First-principles data

With BEEF-vdW, with its ensemble's spread, we obtain for rock salt magnesium monoxide an energy of formation of -2.75 eV per atom. Experimentally, it has a formation enthalpy of -601.7 kJ/mol (298 K, Kubaschewski thermochemical tables).